Computed values

1. Cd₅ZnS₆ in P3m1, -0.5% (0001) biaxial strain: CHGNet 0.3.0 (machine-learned potential) volume 25.2 Å³ per atom
2. In₂Ga₂AlAs₅ in R3m, ordered, space group R3m, 14% unlike pairs: DFT (PBEsol) calculated band gap 0.00 eV
3. CdHgSSe in P3m1: DFT (PBEsol) bulk modulus 55 GPa
4. PbTiO₂Te in P4mm: mBJ calculated band gap 0.52 eV
5. TiTaCSi in R3m, at 3 GPa: SevenNet-l3i5 (machine-learned potential) volume 13.1 Å³ per atom
6. ordered Ge₀.₂₅Si₀.₇₅ in R-3m: r2SCAN meta-GGA lattice constant a 4.894 Å, lattice constant c 12.77 Å, density 2.950 g/cm³, mean distance to the nearest neighbour 2.474 Å
7. HfZrGe₂O₈ in I-4: AM05 (remark: doubtful) hole mass (harmonic mean over directions) 1.450 m_e
8. Sr₂MnO₄ in I4/mmm: SevenNet-l3i5 (machine-learned potential) volume 13.4 Å³ per atom [expt.: volume 12.80 Å³/atom (diffraction)]
9. B20 CoSi, +2% uniaxial strain parallel to [001]: DFT (PBE) volume 11.0 Å³ per atom
10. TiMoS₄ in P-6m2: PBE+D3(BJ) lattice constant a 3.219 Å, lattice constant c 11.86 Å, density 4.246 g/cm³, mean distance to the nearest neighbour 2.410 Å, shortest distance from Mo to its first shell of neighbours 2.414 Å, longest distance from Mo to its first shell of neighbours 2.414 Å
11. Cd₃ZnSeTe₃ in R3m, at a pressure of 1.5 GPa: DFT-LDA calculated smallest direct gap 0.210 eV
12. GaAlNP in R3m: DFT (PBEsol) volume 15.1 Å³ per atom
13. AuLi₅Cl₆ in R3, +2.4% uniaxial strain parallel to [0001]: DFT (PBE) mean transverse strain -0.876 %
14. β′-NbRu, shear strain of +1.2% between the [110] and [001] directions: DFT (PBE) density of states within about 0.2 eV of the Fermi level 1.212 states/eV per atom, mean Fermi velocity 4.445 10⁵ m/s, energy relative to the unstrained cell 0.389 meV/atom, shear stress 0.625 GPa
15. fluorite HfO₂: DFT (PBEsol) (remark: doubtful: it includes the strain energy of another functional's geometry) formation energy -3.50 eV per atom [expt.: HfO2 (phase not stated): formation enthalpy -1114 kJ/mol, or -3.849 eV/atom (298 K)]
16. ordered PbS₀.₅Se₀.₅ in P4/mmm, at a pressure of 4 GPa: r2SCAN meta-GGA volume 26.4 Å³ per atom
17. ordered Mo₀.₇₅W₀.₂₅S₂ in Imm2, +1.5% uniaxial strain parallel to [100]: PET-OMat-S+D3(BJ) (machine-learned potential) volume 17.7 Å³ per atom
18. CdZn3Te4 in P-43m: Stillinger-Weber (force field) volume 29.7 Å³ per atom
19. Hf2ZrGeO8 in P-4m2: DFT (PBE) formation energy -2.89 eV per atom
20. YAgSTe in Pmm2, -2% biaxial strain in the (001) plane: PET-OMat-S+D3(BJ) (machine-learned potential) volume 24.1 Å³ per atom
21. KYS₂ in R-3m: MACE-MPA-0+D3(BJ) (machine-learned potential) volume 25.2 Å³ per atom [expt.: volume 25.54 Å³/atom (293 K, diffraction)]
22. HfRuBi in P-62m, at 2 GPa: DFT (PBEsol) volume 19.2 Å³ per atom
23. YNbO₄ in Cmmm: GW (G0W0@PBE) calculated band gap 3.50 eV [expt.: YNbO4 (C2/c): band gap 4.1 eV (powder, absorption edge and luminescence excitation)]
24. BaPbTiO4 in I4mm: DFT (PBEsol) lowest optical phonon at the zone centre (negative if imaginary) -104.5 cm⁻¹, mean electronic relative permittivity 6.608, long-wavelength refractive index (mean over directions) 2.571, birefringence (extraordinary less ordinary index) -0.135
25. CdZn2O3 in P3m1, +2% biaxial strain in the (0001) plane, other dimensions held: MACE-MPA-0 (machine-learned potential) energy relative to the unstrained cell 7.831 meV/atom, mean in-plane stress, positive in tension 4.380 GPa
26. CdMnSe₂ in P3m1: PET-OMat-S (machine-learned potential) (remark: not the ground state) volume 27.8 Å³ per atom
27. CdGeP₂ in I-42d, with the lattice vectors of ZnGeP₂: HSE06@PBE calculated band gap 2.05 eV [expt.: unstrained CdGeP2 (chalcopyrite, I-42d): band gap 1.8 eV (298 K)]
28. Cd₄SSe₂Te in Pmm2: Stillinger-Weber (force field) lowest optical phonon at the zone centre (negative if imaginary) 60.38 cm⁻¹
29. fluorite-type GeO₂, at a pressure of 6 GPa: DFT-LDA volume 8.6 Å³ per atom [expt.: GeO2 (P42/mnm) at ambient pressure: volume 9.26 Å³/atom (diffraction)]
30. ZrSi₂ in Fddd: r2SCAN meta-GGA density 4.918 g/cm³, mean distance to the nearest neighbour 2.653 Å, lattice constant a 5.108 Å, lattice constant b 8.702 Å, lattice constant c 8.956 Å, shortest distance from Zr to another atom 2.712 Å [expt.: ZrSi2 (orthorhombic, Cmcm): density 4880 kg/m³]
31. AlBN₂ in R3m, -0.5% (0001) biaxial strain: DFT-LDA volume 8.0 Å³ per atom
32. B2 YRh in Pm-3m, at a pressure of 8 GPa: revPBE (remark: doubtful) density of states within about 0.2 eV of the Fermi level 0.512 states/eV per atom, mean Fermi velocity 4.975 10⁵ m/s